DFT results

PBE+D3 predicts that alpha-AlNaO2 in R-3m, rhombohedral (remark: doubtful: it includes the strain energy of another functional's geometry) has a ΔE_f of -2.68 eV/atom. Experimentally, AlNaO2 (Pna21) has a formation enthalpy of -2.9411 eV/atom (298 K).

PET-MAD-S 1.6 (machine-learned potential) predicts that Zn3STe2 in I4/mmm, tetragonal has a modulus of rigidity (Hill average) of 26.30 GPa, a Young's modulus E in the Hill approximation of 65.43 GPa, a stiffness matrix element C11 of 99.35 GPa, a stiffness matrix element C12 of 30.35 GPa, a stiffness matrix element C13 of 28.88 GPa and a stiffness matrix element C33 of 42.42 GPa.

PBE+U gives AlCd22Gd6 in Fm-3m, cubic a computed band gap on the k-point mesh, which may exceed the true gap (0 if below 0.1 eV) of 0.00 eV.

DFT-PBEsol gives InN (+3% (0001) biaxial strain) an average volume per atom of 16.0 Å³ per atom. In the lab, unstrained InN (P63mc) shows a volume of 15.39 Å³/atom (diffraction).